First-principles data

| Compound | Symmetry | System | Functional | Remark | Result | measured |
|---|---|---|---|---|---|---|
| BaHfAsPO8 | #8 | +0.8% (100) biaxial strain | PBEsol | - | strain-induced change in total energy 0.754 meV per atom; mean biaxial stress (tension positive) 1.215 GPa | - |
| CaZrIrAl | #216 | - | HSE06 | - | formation energy from the elements -0.58 eV per atom | - |
| CoSn2 | #140 | +1.6% (100) biaxial strain | SevenNet-l3i5 (machine-learned potential) | - | atomic volume 18.8 A^3/atom | unstrained CoSn2 (I4/mcm): volume = 18.42 Å³/atom (diffraction) |
| WMoCo3Al3 | #25 | - | HSE06 | - | magnetic moment per atom 0.77 μB per atom | - |
| CaEu2Al6Ge6 | #162 | -3% (0001) biaxial strain | PBEsol | - | average DOS within approximately ±0.4 eV of the Fermi level 0.979 states/eV per atom; degree of spin polarisation around EF 87.61 %; maximum site-projected spin moment 6.523 Bohr magnetons; strain-induced change in total energy 19.22 meV per atom; mean biaxial stress (tension positive) -5.026 GPa | - |
| C6H9NO4S | #14 | - | HSE06+D3 | - | calculated minimum direct energy gap 4.939 eV | - |
| RbTlZn2As2 | P-3m1 | - | PBEsol | - | atomic volume 26.0 A^3/atom | - |
| HgMn3Se3Te | #156 | - | PBEsol | not the ground state | lowest optical-branch frequency at the BZ center (negative for an imaginary mode) 21.16 cm^-1 | - |
| Ta2RuAl3 | #194 | - | HSEsol | - | calculated band gap 0.00 eV | - |
| AuNiGa2 | #156 | - | PET-OMat-S (machine-learned potential) | without LO-TO splitting | top zone-centre optical mode 250 cm^-1 | - |
| Zn3SnPb2As3Sb3 | Cm | - | SG4 | - | formation energy from the elements 0.08 eV per atom | - |
| TaPd2In | #123 | lattice parameters set to ZrPd2In values | HSE06 | - | average DOS within approximately ±0.2 eV of the Fermi level 0.378 states/eV per atom; average Fermi velocity 5.660 10⁵ m/s; Voigt–Reuss–Hill shear modulus 31.18 GPa; modulus of elasticity (Hill average) 85.24 GPa; single-crystal elastic constant C11 151.0 GPa; single-crystal elastic constant C12 112.2 GPa | - |
| AuCuFe2O4 | #187 | +1.2% (0001) biaxial strain | LDA | - | average DOS within approximately ±0.2 eV of the Fermi level 1.197 states/eV per atom; degree of spin polarisation around EF -24.17 %; maximum site-projected spin moment 3.303 Bohr magnetons | - |
| C2H4N4 | #9 | - | PET-OMAD-S (machine-learned potential) | doubtful: it includes the strain energy of another functional's geometry | formation energy from the elements -0.06 eV per atom | - |
| CsZnCdBO3Cl2 | #146 | P = 1.5 GPa | HSE06 | - | calculated band gap 4.89 eV | - |
| Zr2Nb2C3 | #12 | - | r2SCAN | - | average DOS within approximately ±0.2 eV of the Fermi level 0.299 states/eV per atom | - |
| FeCSi | #12 | NM calculation | WC | doubtful: it includes the strain energy of another functional's geometry | relative energy vs. the run started from ferromagnetic order 19.66 meV per Fe atom | - |
| LiCrTe2 | #164 | moments aligned ↑↑↓ | PBEsol | - | mean nearest-neighbour distance 2.767 Å | - |
| ordered Rb1.5K0.5CuSb | #6 | - | PBEsol | - | atomic volume 34.1 A^3/atom | - |
| NiNb2Se6 | #12 | - | PBEsol+DMFT | - | long-time d-shell moment in the paramagnet (maximum over sites) 0.029 Bohr magnetons; largest equal-time local magnetic moment of any d shell 1.677 Bohr magnetons; quasiparticle mass enhancement factor m*/mb 1.107 | - |
| CoMn2TiO6 | #146 | - | PBEsol | doubtful: differences from other cells or methods may come from unequal k-meshes, smearings or other settings | Voigt–Reuss–Hill shear modulus 30.11 GPa; modulus of elasticity (Hill average) 83.83 GPa; single-crystal elastic constant C11 200.1 GPa; single-crystal elastic constant C12 70.52 GPa; single-crystal elastic constant C13 91.72 GPa; single-crystal elastic constant C33 275.5 GPa | - |
| HfIrGa5 | #123 | - | PBEsol | - | lowest optical-branch frequency at the BZ center (negative for an imaginary mode) 77.98 cm^-1 | - |
| ordered Mg0.5Cd0.5Y3Si2 | #123 | - | r2SCAN | - | atomic volume 23.4 A^3/atom | - |
| AgGaSO | #5 | - | r2SCAN | doubtful: a label or description may not fit the structure that was computed | atomic volume 17.1 A^3/atom | - |
| Na3NbSe2Te2 | Fmm2 | - | PET-OMat-S (machine-learned potential) | without LO-TO splitting | top zone-centre optical mode 306 cm^-1 | - |
| ScLaAl2O6 | #164 | - | LDA | - | electron effective mass 0.42 m0 | - |
| LaZnSn2 | #11 | - | SOGGA | - | calculated band gap 0.00 eV | - |
| ordered Cs0.5Rb0.5ZnSb0.5P0.5 | #164 | - | PBEsol | - | lattice parameter along the a axis 4.334 Å; unit-cell edge length c 22.54 Å; D_calc 4.548 g/cm^3; mean nearest-neighbour distance 2.907 Å | - |
| Ta2VO6 | P42/mnm | +2% biaxial strain in the (001) plane | MACE-MPA-0 (machine-learned potential) | not the ground state | strain-induced change in total energy 9.066 meV per atom; mean biaxial stress (tension positive) 5.927 GPa | - |
| CoPt2Cu3 | Pmmm | - | r2SCAN-L | - | average DOS within approximately ±0.2 eV of the Fermi level 0.563 states/eV per atom; degree of spin polarisation around EF -36.09 %; maximum site-projected spin moment 1.926 Bohr magnetons | - |
| Ca4PdS6 | R-3c | - | SevenNet-l3i5+D3(BJ) (machine-learned potential) | - | Voigt–Reuss–Hill shear modulus 24.46 GPa; modulus of elasticity (Hill average) 64.28 GPa; single-crystal elastic constant C11 88.02 GPa; single-crystal elastic constant C12 45.68 GPa; single-crystal elastic constant C13 37.91 GPa; single-crystal elastic constant C33 99.27 GPa | - |
| Sn3SSe3Te2 | P3m1 | P3m1 order with 0% unlike pairs | PET-MAD-S 1.6 (machine-learned potential) | doubtful: it includes the strain energy of another functional's geometry | formation energy from the elements -0.29 eV per atom | - |